DFT results

| formula | symmetry | system | functional | remark | result | measured |
|---|---|---|---|---|---|---|
| GeScSbTe4 | R3m, rhombohedral | -1.6% biaxial strain in the (0001) plane | rev-vdW-DF2 | - | energy relative to the unstrained cell 3.650 meV/atom; mean in-plane stress, positive in tension -1.188 GPa | - |
| Zn3S2Se | Cc | -0.8% uniaxial strain along [100] | DFT-LDA | - | energy relative to the unstrained cell 0.457 meV/atom; uniaxial stress, positive in tension -0.782 GPa | - |
| GePb3C3Sn | Pm | -2% biaxial strain in the (100) plane | RPBE | - | theoretical band gap 0.00 eV | - |
| BiNbTe4 | Imma, orthorhombic | +0.5% biaxial strain in the (010) plane | optB88-vdW | - | volume 35.3 Å³/atom | - |
| Y2Zn17 | R-3m, rhombohedral | +2.4% uniaxial strain along [0001] | DFT (PBEsol) | - | density of states within about 0.4 eV of the Fermi level 0.237 states/eV per atom; energy relative to the unstrained cell 4.213 meV/atom; uniaxial stress, positive in tension 3.764 GPa | - |
| Ta2Ag | P-3m1 | - | MACE-MPA-0 (machine-learned potential) | - | elastic constant C44 30.12 GPa; Poisson's ratio (Hill average) 0.370; longitudinal speed of sound in a polycrystal 3.486 km/s; transverse speed of sound in a polycrystal 1.583 km/s; elastic Debye temperature 203.2 K | - |
| PtMn | P4/mmm, tetragonal | +3% uniaxial strain along [001] | PET-OMat-S (machine-learned potential) | doubtful: it relaxed to a cell whose proportions differ from the given one's by over 8% | volume 15.1 Å³/atom | unstrained PtMn (P4/mmm): volume 13.79 Å³/atom (diffraction) |
| Ac2ZnGe | Fm-3m | on the lattice of Ac2ZnSn | r2SCAN meta-GGA | - | bulk modulus 34 GPa | - |
| Tl4MnBiF9 | Pmc21, orthorhombic | - | r2SCAN meta-GGA | - | largest spin moment on one atom 4.610 μB | - |
| EuCaMn4P4 | P2/m, monoclinic | +0.8% biaxial strain in the (001) plane | DFT (PBE) | - | magnetic moment 1.50 μB/atom | - |
| Hf2TiS6 | - | sheet, +0.75% biaxial strain in its plane | DFT (PBEsol) | - | energy relative to the unstrained cell 0.973 meV/atom; mean in-plane stress, positive in tension 0.722 N/m | - |
| SBr | Aea2 | - | HSE06@PBE | - | theoretical smallest direct gap 3.082 eV | - |
| K2NiF4-type distrontium ruthenate | - | -2.25% biaxial strain in the (001) plane | DFT (PBEsol) | - | strain normal to the (001) plane 1.267 % | - |
| SnWO5 | Pm | - | DFT (PBE) | - | electron effective mass 0.58 m_e | - |
| barium carbide | P6/mmm, hexagonal | - | DFT (PBE) | - | mean Fermi velocity 8.079 10⁵ m/s | - |
| Hf3Zr2TiN6 | C2/m | - | rSCAN | - | density of states within about 0.4 eV of the Fermi level 0.330 states/eV per atom | - |
| Li2TaNbO6 | Amm2, orthorhombic | - | DFT (PBEsol) | - | volume 13.9 Å³/atom | - |
| HAuO2 | Pmn21, orthorhombic | - | MACE-MPA-0 (machine-learned potential) | doubtful: it relaxed to a cell whose proportions differ from the given one's by over 8%; without LO-TO splitting | highest zone-center phonon 1924 cm-1 | - |
| Nb5MoC3B3 | P3m1 | at 7.5 GPa | BLYP | - | density of states within about 0.4 eV of the Fermi level 0.435 states/eV per atom | - |
| ordered Ge0.5Si0.5O2 | P21, monoclinic | at 8 GPa | r2SCAN meta-GGA | - | longest distance from Si to its first shell of neighbours 1.621 Å; change in volume -18.73 % | - |
| Al2TaNbO8 | Pnc2 | - | DFT (PBE) | - | hole mass (harmonic mean over directions) 1.464 m_e | - |
| cubic gallium nitride | - | +1% biaxial strain in the (001) plane | DFT (PBEsol) | - | energy relative to the unstrained cell 1.820 meV/atom; mean in-plane stress, positive in tension 2.484 GPa | - |
| face-centered cubic nickel | - | - | r2SCAN meta-GGA | - | volume 10.6 Å³/atom | volume 10.94 Å³/atom (diffraction) |
| LaMn3In6 | P21/m, monoclinic | - | DFT (PBE) | - | formation energy -0.04 eV/atom | - |
| InSbS3 | C2/m, monoclinic | on the lattice of BiSbS3 | PBE+D3(BJ) | - | mean distance to the nearest neighbour 2.547 Å; mean distance from the In site to its 5 nearest neighbours 2.627 Å | - |
| Bi2RuAlO6 | R-3, rhombohedral | - | MACE-MPA-0 (machine-learned potential) | - | lowest optical phonon at the zone centre (negative if imaginary) 87.40 cm⁻¹ | - |
| SnCd2Se3 | I4/mmm, tetragonal | - | PET-OMAD-S (machine-learned potential) | - | bulk modulus 64 GPa | - |
| Ta6Cr3Ni3C2 | Imm2, orthorhombic | - | DFT (PBE) | - | lattice constant a 8.033 Å; lattice constant b 8.102 Å; lattice constant c 11.44 Å | - |
| W2MoSi6 | C2/m, monoclinic | +2.4% uniaxial strain along [001], other dimensions held | BLYP | - | theoretical band gap 0.00 eV | - |
| VW7N8 | P3m1, trigonal | -0.75% uniaxial strain along [0001] | DFT (PBEsol) | - | density of states within about 0.4 eV of the Fermi level 0.416 states/eV per atom; energy relative to the unstrained cell 1.012 meV/atom; uniaxial stress, positive in tension -4.749 GPa | - |
| BaCaAsI | Pmm2, orthorhombic | - | DFT (PBE) | - | volume 48.7 Å³/atom | - |
| NbTi3O8 | P2/m | +2% biaxial strain in the (010) plane | DFT (PBE) | doubtful | density of states within about 0.4 eV of the Fermi level 0.325 states/eV per atom | - |